Computed values

With GFN1-xTB (tight binding), we obtain for GaAl3PAs3 (No. 25) a volume of 22 Å³ per atom. With optB88-vdW, we obtain for TaY3O7 (No. 20) (-1% uniaxial deformation along [010]) a hole effective mass mh* harmonically averaged over directions of 1.907 mₑ. With LDA, we obtain for carobbiite (potassium fluoride) a volume of 17 Å³ per atom. In the lab, KF (Fm-3m) shows a volume of 19.11 Å³/atom (diffraction). With PET-OMAD-S (machine-learned potential), we obtain for ordered W0.5Mo0.5N (No. 25) ((001) biaxial strain, ε = +3%) (remark: without LO-TO splitting) a highest optical phonon frequency at Γ of 548 cm^-1. With LDA, we obtain for ScI3O9 (No. 173) (remark: doubtful) a hole effective mass mh* harmonically averaged over directions of 4.296 mₑ. Calculations on BiCd2 (No. 191) (cell parameters taken from In2Bi) with LDA yield an avg. Fermi velocity vF of 8.262 10⁵ m/s. With r²SCAN, we obtain for Cd2SrAs2 (No. 164) a heat of formation of -0.8 eV per atom. With HSEsol, we obtain for KBa4Bi3O (I4/mcm) (on the lattice of KBa4Sb3O) a calculated min. direct gap of 1.449 eV. Calculations on Pb2BiTaO6 (Fm-3m) with PBE yield a density of 9.405 g/cm^3, an average nearest-neighbour interatomic distance of 2.234 Å, a lattice parameter along the a axis of 8.599 Å and an average distance from the Bi site to its 6 nearest neighbors of 2.307 Å. Calculations on KLiTe (P4/nmm) (+3% biaxial strain in the (001) plane, other dimensions held) with PBEsol yield a minimum optical phonon frequency ω_min at the Γ point (imaginary modes negative) of 67.55 cm^-1, an average high-frequency dielectric constant of 4.541, a directionally averaged long-wavelength refractive index of 2.131 and a birefringence (ne − no) of -0.091. Calculations on BaMnPAs (I4/mmm) (+0.8% biaxial strain in the (110) plane) with PBEsol yield a relative change in the (110) interplanar spacing of -0.335 %. With PBEsol, we obtain for grattarolaite (Fe3PO7) (R3m) (-0.75% biaxial strain in the (0001) plane) (remark: not the ground state) a minimum optical phonon frequency ω_min at the Γ point (imaginary modes negative) of 38.86 cm^-1. Calculations on AlGaIn2O6 (No. 187) ((11-20) biaxial strain, ε = -2%) with LDA yield an electron effective mass m* of 0.25 mₑ. Calculations on LiCo2GaO4 (C2/m) (at 4 GPa) with PET-OMAD-S (machine-learned potential) yield a volume of 9 Å³ per atom. Calculations on Ni3SeO6 (R3) with PBEsol (remark: not the ground state) yield a volume of 10 Å³ per atom. With MACE-MPA-0 (machine-learned potential), we obtain for PbInSi (No. 194) a volume of 25 Å³ per atom.